Simulation summary

With PBE+D3, we obtain for Mg4Zn3O7 (space group No. 12) (C2/m atomic arrangement with 48% mixed pairs) (remark: doubtful: it includes the strain energy of another functional's geometry) a ΔE_f of -2.1 eV per atom.

With HSEsol, we obtain for ordered Hf0.5Zr0.5S2 (space group No. 164) (ε_biax = +1.6% in the (0001) plane) a calculated E_g of 1.5 eV.

Calculations on Sn2SbVO6 (space group Amm2) with PET-OMat-S (machine-learned potential) yield a V/N of 18 Å3/atom.

Calculations on ZnGeSi2N4 (space group No. 82) with PBE yield an electronic density of states near the Fermi level (within about 0.2 eV) of 0.056 states/eV per atom.

When unstrained Li2SrNb2O7 (I4/mmm) is measured, a = 3.958, c = 18.011 Å (diffraction). With PBEsol, we obtain for Ruddlesden–Popper Li2SrNb2O7 (space group No. 139) (ε_biax = +3% in the (001) plane) a cell parameter a of 4.066 angstrom, a c-axis lattice parameter of 17.31 angstrom, a crystal density of 4.635 g/cm³, an avg. NN distance r_NN of 2.044 angstrom, a min. Sr–1NN distance of 2.767 angstrom and a largest Sr–ligand distance in the first coordination shell of 2.875 angstrom.

Calculations on NbPtS2Se2 (space group C2/m) with rev-vdW-DF2 yield a V/N of 22 Å3/atom.

With PBE+D3(BJ), we obtain for BiSbTe3 (space group C2/m) a ΔE_f of -0.1 eV per atom.

Calculations on In3GaAlP5 (space group No. 160) with PBE0 yield a calculated E_g of 2.3 eV.